DFT results

Formula; Space group; System; Theory; Volume [Å³ per atom]; expt.
β-cristobalite SiO2; I-42d; +4.5% biaxial strain in the (110) plane; non-SCC DFTB (tight binding); 15.2; unstrained SiO2 (P3121): volume 12.58 Å³/atom (diffraction)
C4Nb7Mo; P3m1; -; PBEsol; 13.6; -
BiAlF6; R-3; -; optB88-vdW; 13.7; -
CaIn4Zn2; I4/mmm; -; r2SCAN+SOC; 23.5; -
Nb4W3Al; Pmmm; -; r2SCAN+SOC; 16.8; -
BiSbSe2Te; P2_1/m; under an applied pressure of 3 GPa; r2SCAN+D3(BJ); 27.9; -
CaSnS2; P4/mmm; (001) in-plane biaxial strain of -3%; r²SCAN; 22.7; -
Cs2CaO2; P-3m1; -; r²SCAN; 23.9; -
TeF6; Im-3m; at 8 GPa; r2SCAN+D3(BJ); 14.0; -
Cu2Sc2STe3; C2; -; PBEsol; 22.2; -
Na3In3SeS5; P31m; -; PBEsol; 21.4; -
germanium(IV) chloride; C2/c; under an applied pressure of 3 GPa; rev-vdW-DF2; 23.4; GeCl4 (P21/c) at ambient pressure: volume 29.76 Å³/atom (193 K, diffraction)
AgZn2AlS3O; Cm; -; PBEsol; 17.7; -
α-ThSi2-type lanthanum disilicide; -; -; PBEsol; 21.0; -
Lu2O2Te; P-3m1; (10-10) in-plane biaxial strain of -1%; HSE06; 17.7; -
MoNi2Al; P4/mmm; -; AM05; 12.1; -